Na$_{4}$OBr$_{2}$ in No. 139; DFT (PBE); bulk modulus 25 GPa
MgMnGe in No. 129; r2SCAN+rVV10; net magnetic moment 0.00 μB per atom
sodium aurate in No. 15; DFT (r2SCAN); formation energy -0.84 eV per atom
LaLuAg$_{2}$Au$_{2}$ in No. 44; DFT (r2SCAN); volume 22.4 Å³ per atom
K4O(O2) in C2/m; DFT (r2SCAN); net magnetic moment 0.00 μB per atom
KLi3Te2 in P4/nmm; DFT (r2SCAN); density 3.29 g/cm³; energy above competing phases 6 meV/atom; cohesive energy 2.91 eV/atom
NaCdMoF$_{6}$ in No. 163; r2SCAN+U (remark: the magnetic order is undecided); largest atomic moment 1.76 μB; magnetisation 0.28 T; lead of parallel spins over the best other order 0.0 meV per magnetic atom
full-Heusler Co$_{2}$HfSn; DFT (r2SCAN); net magnetic moment 0.50 μB per atom [experiment: saturation moment per atom = 0.5025 μB (polycrystal, SQUID magnetometry)]